Task: estimate the DFT (PBEsol) result for Cu3Au2Sn (No. 12) ((010) biaxial strain, ε = -2%).
Answer: calculated band gap 0.00 eV

Task: estimate the DFT (PBEsol) result for AgZn3 (No. 139).
Answer: density of states within about 0.2 eV of the Fermi level 0.263 states/eV per atom, Drude plasma energy (mean over directions) 8.232 eV, Drude plasma energy (in the basal plane) 8.593 eV, Drude plasma energy (along c) 7.456 eV, resistivity times mean free path, ρλ (mean over directions) 9.175 10⁻¹⁶ Ω m² and resistivity times mean free path, ρλ (in the basal plane) 8.924 10⁻¹⁶ Ω m²

Task: estimate the r2SCAN meta-GGA result for Ti3NbN4 (No. 139).
Answer: density of states within about 0.2 eV of the Fermi level 0.432 states/eV per atom

Q: What does DFT (PBEsol) give for Hf2CAl (R3m)?
A: The resistivity times mean free path, ρλ (mean over directions) is 21.22 10⁻¹⁶ Ω m², the resistivity times mean free path, ρλ (in the basal plane) is 14.86 10⁻¹⁶ Ω m², the resistivity times mean free path, ρλ (along c) is 147.7 10⁻¹⁶ Ω m², the Poisson's ratio (Hill average) is 0.203, the longitudinal speed of sound in a polycrystal is 5.282 km/s and the transverse speed of sound in a polycrystal is 3.225 km/s.

Q: What does HISS give for CsRb2TlCl6 (No. 146)?
A: The electron effective mass is 1.02 electron masses.

Task: estimate the HISS result for TlErTe2 (R-3m) (remark: not the ground state; doubtful: the run may have ended in a false, metastable or unconverged electronic or spin state).
Answer: volume 34.2 Å³ per atom

Q: What does DFT-LDA give for tungsten dichloride dioxide (WO2Cl2) (No. 63)?
A: The volume is 19.4 Å³ per atom.

Q: What does PBEsol+DMFT give for MoP (Pnma)?
A: The calculated band gap is 0.00 eV.
Experimentally, MoP (P-6m2) has a band gap of 0 eV (a metal, no gap).

Task: estimate the PET-OMat-S (machine-learned potential) result for Sr4AsSbBr2 (P2/m).
Answer: bulk modulus 24 GPa

Task: estimate the HSE06 hybrid DFT result for ordered Hf0.5Zr0.5Pt2Ni (No. 139).
Answer: longitudinal speed of sound in a polycrystal 4.843 km/s, transverse speed of sound in a polycrystal 2.644 km/s and elastic Debye temperature 355.6 K

Task: estimate the HSE06 hybrid DFT result for Cs2ThCl4IBr (No. 8).
Answer: lowest optical phonon at the zone centre (negative if imaginary) 18.82 cm⁻¹

Task: estimate the r2SCAN meta-GGA result for LaInSe2 (P21).
Answer: formation energy -1.56 eV per atom

Task: estimate the MACE-MPA-0 (machine-learned potential) result for ordered Mg1.5Zn0.5SiO4 (No. 8) (uniaxially strained by +3% along [001]).
Answer: lowest optical phonon at the zone centre (negative if imaginary) 72.28 cm⁻¹

Task: estimate the r2SCAN meta-GGA result for Mg2RhIn3 (No. 166).
Answer: density of states within about 0.4 eV of the Fermi level 0.353 states/eV per atom and highest zone-centre vibration of the computed cell 252.9 cm⁻¹

Task: estimate the HISS result for andalusite (Al2SiO5).
Answer: calculated band gap 7.92 eV
In the lab, it shows a band gap of 9.2 eV (andalusite, 300 K, normal-incidence specular reflectance).

Q: What does DFT (PBEsol) give for ordered Sn0.25Ge0.125Si0.625 (No. 111)?
A: The volume is 23.6 Å³ per atom.

Task: estimate the HSE06 hybrid DFT result for BaCoPtP2 (No. 119) (in the BaCoNiP2 lattice).
Answer: density of states within about 0.2 eV of the Fermi level 0.450 states/eV per atom, spin polarisation near the Fermi level 5.86 % and largest spin moment on one atom 1.759 μB

Task: estimate the DFT (PBEsol) result for ordered Zn0.5Cd0.5Se0.25Te0.75 (No. 38).
Answer: hole mass (harmonic mean over directions) 0.139 m_e, shear modulus (Hill average) 18.49 GPa, Young's modulus (Hill average) 49.12 GPa, Poisson's ratio (Hill average) 0.328 and longitudinal speed of sound in a polycrystal 3.542 km/s

Task: estimate the DFT-LDA result for ScMgLa2 (No. 25).
Answer: volume 27.0 Å³ per atom

Q: What does r2SCAN meta-GGA give for Hf3ZrTi2Au3Cu3 (No. 35) (uniaxially strained by +2.4% along [001])?
A: The volume is 17.4 Å³ per atom.

Q: What does r2SCAN meta-GGA give for BaAu2HfSe3S (No. 1)?
A: The transverse speed of sound in a polycrystal is 1.103 km/s and the elastic Debye temperature is 120.7 K.

Task: estimate the r2SCAN meta-GGA result for AgIn2 (No. 225).
Answer: density of states within about 0.4 eV of the Fermi level 0.363 states/eV per atom and highest zone-centre vibration of the computed cell 149.9 cm⁻¹

Task: estimate the r2SCAN meta-GGA result for CsRbNaAlH6 (F-43m).
Answer: hole mass (harmonic mean over directions) 1.171 m_e, highest zone-centre vibration of the computed cell 1467 cm⁻¹ and energy of mixing from Rb2NaAlH6 and Cs2NaAlH6 in the Fm-3m structure 4.424 meV/atom

Task: estimate the SG4 result for La3SnC (Imm2) (on the lattice of La3SnO).
Answer: calculated band gap 0.00 eV